Simulation summary

MgSr$_2$Al$_7$ (P$\bar{4}$m2) / PET-OMat-S (machine-learned potential) / ΔH$_f$: -0.2 eV atom⁻¹
Hg$_6$S$_5$Se (Pmm2) / PET-MAD-S 1.6 (machine-learned potential) / cell volume per atom: 27 A^3/atom
tetragonal zircon bismuth vanadate, -0.8% uniaxial strain along [100] / PBE0 / cell volume per atom: 14 A^3/atom; vs expt.: unstrained BiVO4 (I41/amd): volume 14.63 Å³/atom (diffraction)
NaNbS3 (Amm2) / HSE06 / calculated E$_g$^dir: 1.453 eV
Li$_2$SrPbAs$_2$ (P$\bar{3}$m1), on the lattice of Li2SrPbSb2 / TASK / onset of the high-absorption region (α ≥ 10/μm): 1.794 eV / power reflection coefficient at 589 nm: 45.18 % / 589 nm refractive index: 4.772 / k at 589 nm: 1.227 / 193 nm refractive index: 1.322 / k at 193 nm: 1.341
Zr2MgAl (Cmmm) / PBEsol / calculated bandgap: 0.0 eV
Cu2SnBr6 (R-3) / r2SCAN+D3(BJ) / cell volume per atom: 27 A^3/atom
zinc selenide, +3% uniaxial strain along [001] / GW (G₀W₀@HSE06) / calculated E$_g$^dir: 2.819 eV; vs expt.: unstrained ZnSe (cubic, F-43m): band gap 2.6 eV